Simulation summary

Calculations on alpha-KHF2 (at 8 GPa) with GW (G0W0@PBE) yield a theoretical direct band gap of 11.99 eV.
Calculations on LiPd2Ge (Fm-3m) (on the lattice of LiPd2Sn) with optB88-vdW yield a density of states N(E) averaged over approximately E_F ± 0.2 eV of 0.553 states/eV per atom and an avg. Fermi velocity v_F of 5.816 10⁵ m/s.
Calculations on Ru2Al3 (I4/mmm) with DFT-PBE yield a mean atomic volume of 13.8 A^3/atom.
Calculations on wurtzite ZnTe (P6_3mc) (-2.4% biaxial strain in the (0001) plane) with DFT-PBEsol yield a unit-cell edge length a of 4.178 Å, a unit-cell edge length c of 7.142 Å, a ρ of 5.937 g/cm³, a mean nearest-neighbor separation of 2.593 Å, a shortest Te nearest-neighbour distance of 2.593 Å and a distance from Te to its farthest first-shell neighbor of 2.620 Å. In experiments on unstrained ZnTe (wurtzite, P63mc), a = 4.31, c = 7.09 Å (298 K). In experiments on unstrained ZnTe (zinc blende, F-43m), the density is 5.54 g/cm³.
Calculations on Mo with PET-MAD-S 1.6 (machine-learned potential) yield a mean atomic volume of 15.8 A^3/atom. Measurements on it find a volume of 15.59 Å³/atom (diffraction).
With rVV10, we obtain for Ta2WN3 (P-6) (on the lattice of Ta2NbN3) a density of states N(E) averaged over approximately E_F ± 0.2 eV of 0.408 states/eV per atom.
Calculations on fcc Ir (Fm-3m) (at 12 GPa) with DFT-PBEsol yield a unit-cell edge length a of 3.798 Å, a ρ of 23.31 g/cm³, a mean nearest-neighbor separation of 2.686 Å, a shortest Ir nearest-neighbour distance of 2.686 Å, a distance from Ir to its farthest first-shell neighbor of 2.686 Å and a volume change of -2.829 %. In the lab, Ir (Fm-3m) at ambient pressure shows a = 3.839 Å (293 K) and a density of 22.5 g/cm³ (given as specific gravity).
With DFT-PBE, we obtain for hexagonal CdS (at 6 GPa) a mean atomic volume of 24.2 A^3/atom. When CdS (P63mc) at ambient pressure is measured, the volume is 25.12 Å³/atom (diffraction).
Calculations on TiRhIrAl (P4mm) with DFT-PBE yield a ΔE_f of -0.91 eV per atom.
Calculations on rock salt CsBr with DFT-PBE yield a bulk modulus B of 10 GPa. Experimentally, CsBr (cubic, Pm-3m) has a bulk modulus of 16 GPa (polycrystal, 293 K).
With PET-OMAD-S (machine-learned potential), we obtain for ScAg2Mg (Fm-3m) a polycrystalline shear modulus in the Voigt-Reuss-Hill approximation of 29.86 GPa, a Young's modulus (Voigt–Reuss–Hill average) of 79.20 GPa, an elastic modulus C11 of 96.13 GPa, an elastic modulus C12 of 65.97 GPa, an elastic modulus C44 of 47.03 GPa and a ν (Hill average) of 0.326.
Calculations on ZnSe (-1.6% biaxial strain in the (001) plane) with DFT-PBEsol yield a ρ of 5.445 g/cm³, a mean nearest-neighbor separation of 2.428 Å, a shortest Zn nearest-neighbour distance of 2.428 Å, a distance from Zn to its farthest first-shell neighbor of 2.428 Å and an ε_zz (z normal to the (001) plane) of 1.914 %. Experimentally, unstrained ZnSe (F-43m) has a density of 5.27 g/cm³ (300 K).
Calculations on alpha-Ta2C (P-3m1) (-3.6% biaxial strain in the (0001) plane, other dimensions held) with PET-MAD-S 1.6 (machine-learned potential) yield a lowest q = 0 optical phonon frequency ν_opt (minus sign if imaginary) of 128.6 cm-1.
With DFT-r2SCAN, we obtain for K2O6BrCl (R3m) (remark: doubtful) a ΔE_f of -0.77 eV per atom.
With DFT-r2SCAN, we obtain for FeAs2 (Pnnm) (+1.5% uniaxial strain along [100]) a mean atomic volume of 15.1 A^3/atom. Experiment gives unstrained FeAs2 (Pnnm) a volume of 15.24 Å³/atom (diffraction).
Calculations on HgTe (F-43m) (at 8 GPa) with DFT-r2SCAN yield a mean atomic volume of 30.9 A^3/atom. In the lab, HgTe (F-43m) at ambient pressure shows a volume of 33.70 Å³/atom (diffraction).
With GW (G0W0@PBE), we obtain for B1 SrO (at 9 GPa) a theoretical energy band gap of 4.85 eV. In the lab, SrO (Fm-3m) at ambient pressure shows a band gap of 5.8 eV.
With DFT-r2SCAN, we obtain for NbWMo2 (Fm-3m) a ΔE_f of -0.11 eV per atom.
With DFT-r2SCAN, we obtain for GaBPSb (P3m1) an effective mass of electrons of 0.37 m_0.
Calculations on epsilon-ZrH2 with DFT-PBE yield a density of states N(E) averaged over approximately E_F ± 0.2 eV of 0.195 states/eV per atom and an avg. Fermi velocity v_F of 4.743 10⁵ m/s.
Calculations on TaNi2Ga (Fm-3m) with DFT-PBEsol yield a unit-cell edge length a of 5.905 Å, a ρ of 11.87 g/cm³ and a mean nearest-neighbor separation of 2.557 Å. Measurements on TaNi2Ga (Fm-3m) find a = 5.933 Å (diffraction).
Calculations on anatase (TiO2) (+1% biaxial strain in the (001) plane) with Buckingham (force field) yield an E(ε) − E(0) of 2.963 meV atom⁻¹ and an average in-plane normal stress (+ tensile, − compressive) of 4.131 GPa.
Calculations on RuIr (P4/mmm) with DFT-PBEsol yield a density of states N(E) averaged over approximately E_F ± 0.2 eV of 0.880 states/eV per atom, an avg. Fermi velocity v_F of 6.979 10⁵ m/s, an isotropically averaged Drude plasma energy of 10.01 eV, an ab-plane unscreened plasma frequency of 10.07 eV, a c-axis Drude plasma frequency of 9.891 eV and a directionally averaged resistivity–mean free path product of 3.939 10⁻¹⁶ Ω m².
Calculations on MgZnSSe (Pmm2) with PW91 yield an effective mass of electrons of 0.17 m_0.
Calculations on SnSi5 (I-4m2) with DFT (LDA) (remark: doubtful: the gap is so narrow that the bands may be inverted) yield an effective mass of electrons of 0.27 m_0.
With DFT (LDA), we obtain for AgCuAl2 (P-6m2) a lowest q = 0 optical phonon frequency ν_opt (minus sign if imaginary) of 74.40 cm-1.
Calculations on MgGeN2 (R-3m) (+3% biaxial strain in the (0001) plane) with DFT-PBE yield an effective mass of electrons of 0.40 m_0.
Calculations on Zn2SSe (P3m1) (+1.6% biaxial strain in the (0001) plane) with DFT-PBEsol yield a polycrystalline shear modulus in the Voigt-Reuss-Hill approximation of 30.22 GPa, a Young's modulus (Voigt–Reuss–Hill average) of 78.50 GPa, an elastic modulus C11 of 106.2 GPa, an elastic modulus C12 of 47.10 GPa and an elastic modulus C13 of 37.87 GPa.
With DFT-r2SCAN, we obtain for YP6 (Pm-3m) a ρ of 2.554 g/cm³, a mean nearest-neighbor separation of 2.321 Å, a unit-cell edge length a of 5.632 Å and an average distance from the P site to its 5 nearest neighbors of 2.446 Å.
With DFT-PBEsol, we obtain for wurtzite InN (P63mc) (+4.5% biaxial strain in the (0001) plane) an ε_zz (z normal to the (0001) plane) of -3.862 %.
With DFT-PBEsol, we obtain for B2 YZn (Pm-3m) (remark: doubtful) an intrinsic resistivity at 300 K of 64.9 μΩ-cm. As measured, YZn (Pm-3m) has a resistivity of 30 μΩ cm (β' (ordered beta-brass type), single crystal, 298 K, approximate value).
With DFT-r2SCAN, we obtain for K2PtBr4 (P4/mmm) (-1% biaxial strain in the (001) plane) (remark: doubtful) a hole effective mass m_h* harmonically averaged over directions of 3.530 m_0.